Calculated properties

## InAg2 (Immm, #71)
optPBE-vdW results
remark: doubtful
Fermi velocity averaged over the Fermi surface: 11.58 10⁵ m/s

## Mo2SSe2Te (Pm), +1% biaxial strain in the (001) plane
HISS results
computed energy band gap: 1.4 eV

## rock-salt titanium monocarbide (Fm-3m, #225), uniaxial ε_[001] = +1.5%, ε⊥ = 0
AM05 results
DOS near EF (about ±0.2 eV): 0.151 states/eV per atom
Fermi velocity averaged over the Fermi surface: 5.573 10⁵ m/s
intraband plasma frequency ωp (isotropic average): 3.580 eV
Drude plasma frequency for light polarized in the basal plane: 3.579 eV
unscreened plasma frequency along c: 3.582 eV
orientationally averaged ρλ figure of merit: 23.30 10⁻¹⁶ Ω m²

## AlFeMn2 (P4/mmm, #123), in the unit cell of Mn2FeGa
r2SCAN results
remark: doubtful: it relaxed to a cell whose proportions differ from the given one's by over 8%
magnetic moment: 2.3 Bohr magnetons per atom

## InAl4SbP4 (Cm)
r2SCAN results
ρ_calc: 3.370 g/cc
mean distance to the closest neighbouring atom: 2.413 angstrom
unit-cell parameter a: 13.36 angstrom
b lattice parameter: 4.026 angstrom
c-axis length: 9.851 angstrom
lattice angle β of the conventional cell: 119.4 deg

## HfAg2Cl6 (P-31m, #162)
LDA results
cell volume per atom: 23 Å³/atom

## Zn2SSe (I-42d), -1% biaxial strain in the (110) plane
r2SCAN+D4 results
energy difference ΔE with respect to the unstrained lattice: 1.789 meV atom⁻¹
mean biaxial stress (tension positive): -1.385 GPa

## beta-magnesium silicide, -1.2% uniaxial strain parallel to [001]
HSE06 results
cell volume per atom: 21 Å³/atom
observed: unstrained Mg2Si (Fm-3m): volume 21.34 Å³/atom (diffraction)

## WNb2B6 (R-3m, #166)
HISS results
computed energy band gap: 0.0 eV

## Mo2SrGe2C (P4/mmm, #123)
r2SCAN results
DOS near EF (about ±0.4 eV): 0.448 states/eV per atom
ω_max(Γ) of the simulation cell: 697.1 1/cm

## GaCuSeS (I2_12_12_1, #24)
LDA results
E_form: -0.6 eV per atom

## MnZnSn (P4/nmm), on the lattice of MnZnGe
r2SCAN results
magnetic moment: 1.0 Bohr magnetons per atom

## C40 NbSi2 (P6222)
HISS results
DOS near EF (about ±0.2 eV): 0.276 states/eV per atom

## Na5Ge2 (R-3m, #166)
BEEF-vdW results
E_form: -0.1 eV per atom

## V2ZrS4Se2 (P-3m1, #164), under biaxial strain of -2.25% in the (0001) plane, other dimensions fixed
r2SCAN+rVV10 results
DOS near EF (about ±0.2 eV): 0.327 states/eV per atom
spin polarization near the Fermi level: 79.84 %
maximum spin magnetic moment on a single atom: 1.221 μB
energy difference ΔE with respect to the unstrained lattice: 10.47 meV atom⁻¹
mean biaxial stress (tension positive): -3.958 GPa

## Al2IrNb (P4/mmm, #123)
r2SCAN results
C13: 140.0 GPa
C33: 243.5 GPa
C44: 136.7 GPa
VRH Poisson's ratio: 0.270
longitudinal sound speed in the polycrystalline material: 5.909 km s⁻¹
transverse sound velocity vt of the polycrystalline aggregate: 3.318 km s⁻¹